compound	space group	system	theory	result	lab value
NaCo3O6	#63	-	r²SCAN	density 4.36 g/cm³; energy above competing phases 4 meV/atom; cohesive energy 4.58 eV/atom; states at Fermi level 0.06 per eV per atom	-
ScCuAl2	#63	-	r²SCAN	shear modulus 70 GPa; Young's modulus 172 GPa	-
lutetium hafnate	#1	-	HSE	calculated band gap 5.52 eV	-
Ru3Ga2Al	#123	-	r²SCAN	formation energy -0.46 eV per atom	-
EuGa2	#65	-	r²SCAN	net magnetic moment 2.35 μB per atom	-
perovskite SrHfS3	Pnma	-	r²SCAN+D3	density 5.24 g/cm³; energy above competing phases -32 meV/atom	-
2H-silver gallium oxide	#194	-	HSE	calculated band gap 2.07 eV	AgGaO2 (3-layer polytype, R-3m): band gap 2.5 eV (powder, diffuse reflectance)
Zr2Nb3Sb3	#193	-	GGA-PBE	volume 21.0 Å³ per atom	-
YMnFeO4	#11	-	r²SCAN	largest atomic moment 3.84 μB; magnetisation 0.00 T; lead of parallel spins over the best other order -183.9 meV per magnetic atom	-
CsMnF5	Pnma	-	r²SCAN+U	formation energy -2.80 eV per atom	-
Be2(BO3)(HF2)	#5	-	HSE	volume 10.7 Å³ per atom	-
La5Pt2Bi	#140	-	GGA-PBE	density 8.79 g/cm³; energy above competing phases 20 meV/atom; cohesive energy 5.22 eV/atom; states at Fermi level 1.10 per eV per atom	-
CdAl2HfS6	#164	-	r²SCAN+rVV10	volume 21.7 Å³ per atom	-
La3Fe2O10	#12	-	GGA-PBE	largest atomic moment 2.06 μB; magnetisation 0.00 T; size of the spin polarisation at Fermi level 0.0 %; lead of parallel spins over the best other order -3 meV per magnetic atom	-
cesium nitrite	#44	spin-unpolarized	r²SCAN+rVV10	formation energy -1.01 eV per atom	CsNO2 (Pm-3m): formation enthalpy -0.921 eV/atom (298 K)
ordered Cs0.6Na0.4Cl	#115	-	r²SCAN+rVV10	density 3.24 g/cm³; cohesive energy 3.32 eV/atom	-
ordered Cd0.5Zn0.5Cl2	#63	-	r²SCAN+rVV10	net magnetic moment 0.00 μB per atom	-
SrLuAuTe3	#63	-	r²SCAN+rVV10	volume 29.4 Å³ per atom	-
Tl2Mn2CrS4	#72	-	r²SCAN+rVV10	formation energy -0.79 eV per atom	-
Rb2CoSe2	Ibam	-	r²SCAN	volume 31.8 Å³ per atom	-
ThTiAsH	#129	-	GGA-PBEsol	net magnetic moment 0.00 μB per atom	-
ThMn2B2	#139	-	r²SCAN	formation energy -0.30 eV per atom	-
LiPdGaF6	P-31c	-	GGA-PBE	density 4.58 g/cm³; energy above competing phases 16 meV/atom; cohesive energy 3.84 eV/atom	-
potassium perchlorate	#63	-	GGA-PBE	density 2.05 g/cm³; energy above competing phases 32 meV/atom; cohesive energy 3.10 eV/atom	KClO4 (Pnma): density 2.5 g/cm³